K2PtI6 (Fm-3m)
functional: r²SCAN
cell volume per atom: 39.8 Å3/atom
experimental value: K2PtI6 (P4/mnc): volume = 37.90 Å³/atom (diffraction)